Computed values

Task: estimate the MACE-MPA-0 (machine-learned potential) result for Pb$_{2}$TaSnO$_{6}$ [P4/mmm].
Answer: shear modulus (Hill average) 40.61 GPa, Young's modulus (Hill average) 108.4 GPa, elastic constant C11 223.4 GPa, elastic constant C12 67.77 GPa, elastic constant C13 61.52 GPa and elastic constant C33 166.2 GPa

Q: What does PET-OMAD-S (machine-learned potential) give for PbCdSe$_{2}$ [R$\bar{3}$m]?
A: The shear modulus (Hill average) is 23.77 GPa, the Young's modulus (Hill average) is 62.61 GPa, the elastic constant C11 is 84.78 GPa, the elastic constant C12 is 40.99 GPa, the elastic constant C13 is 43.39 GPa and the elastic constant C33 is 88.37 GPa.

Task: estimate the MACE-MPA-0 (machine-learned potential) result for CrZn2Te3 [Imm2].
Answer: shear modulus (Hill average) 14.88 GPa and Young's modulus (Hill average) 39.74 GPa

Q: What does PET-OMat-S (machine-learned potential) give for Ga$_{2}$NAs [P$\bar{4}$m2]?
A: The shear modulus (Hill average) is 56.25 GPa, the Young's modulus (Hill average) is 139.4 GPa, the elastic constant C11 is 198.3 GPa, the elastic constant C12 is 22.23 GPa, the elastic constant C13 is 54.05 GPa and the elastic constant C33 is 144.4 GPa.

Task: estimate the RPBE result for NiCu$_{2}$ [Fm$\bar{3}$m].
Answer: shear modulus (Hill average) 2.66 GPa, Young's modulus (Hill average) 7.91 GPa, elastic constant C11 126.0 GPa, elastic constant C12 124.0 GPa, elastic constant C44 4.97 GPa and Poisson's ratio (Hill average) 0.489

Q: What does PET-OMat-S (machine-learned potential) give for ZrSi$_{5}$N$_{8}$ [I$\bar{4}$]?
A: The shear modulus (Hill average) is 78.40 GPa, the Young's modulus (Hill average) is 210.0 GPa, the elastic constant C11 is 277.6 GPa, the elastic constant C12 is 230.9 GPa, the elastic constant C13 is 171.5 GPa and the elastic constant C33 is 270.5 GPa.

Q: What does DFT-r2SCAN give for In$_{2}$GaN$_{3}$ [P3m1]?
A: The shear modulus (Hill average) is 64.93 GPa, the Young's modulus (Hill average) is 170.5 GPa, the elastic constant C11 is 252.6 GPa, the elastic constant C12 is 102.7 GPa and the elastic constant C13 is 87.93 GPa.

Task: estimate the PET-OMat-S (machine-learned potential) result for TaWNi6 [P-6m2].
Answer: shear modulus (Hill average) 93.62 GPa, Young's modulus (Hill average) 248.0 GPa, elastic constant C11 388.3 GPa, elastic constant C12 190.8 GPa, elastic constant C13 143.8 GPa and elastic constant C33 390.1 GPa

Q: What does MACE-MPA-0 (machine-learned potential) give for Ca$_{3}$ZnO$_{4}$ [P$\bar{6}$m2]?
A: The shear modulus (Hill average) is 29.46 GPa, the Young's modulus (Hill average) is 79.19 GPa, the elastic constant C11 is 105.9 GPa, the elastic constant C12 is 83.36 GPa, the elastic constant C13 is 55.75 GPa and the elastic constant C33 is 163.1 GPa.

Q: What does MACE-MPA-0 (machine-learned potential) give for SrCrO4 [I41/amd]?
A: The shear modulus (Hill average) is 15.19 GPa, the Young's modulus (Hill average) is 41.74 GPa, the elastic constant C11 is 93.34 GPa, the elastic constant C12 is 17.43 GPa, the elastic constant C13 is 37.15 GPa and the elastic constant C33 is 151.3 GPa.

In the lab, InN (P63mc) shows a C11 of 225 GPa (film, grazing-incidence inelastic x-ray scattering), a C13 of 108 GPa (film, grazing-incidence inelastic x-ray scattering) and a C33 of 265 GPa (film, grazing-incidence inelastic x-ray scattering). In the lab, InN (wurtzite, P63mc) at ambient pressure shows a C12 of 104 GPa (300 K).
Q: What does DFT-r2SCAN give for wurtzite InN (at 3 GPa)?
A: The shear modulus (Hill average) is 55.55 GPa, the Young's modulus (Hill average) is 148.7 GPa, the elastic constant C11 is 235.6 GPa, the elastic constant C12 is 125.2 GPa, the elastic constant C13 is 105.6 GPa and the elastic constant C33 is 239.4 GPa.

Task: estimate the PET-OMat-S (machine-learned potential) result for FePd$_{6}$Ag [P4/mmm].
Answer: shear modulus (Hill average) 49.53 GPa, Young's modulus (Hill average) 133.3 GPa, elastic constant C11 177.6 GPa, elastic constant C12 129.2 GPa, elastic constant C13 126.1 GPa and elastic constant C33 182.7 GPa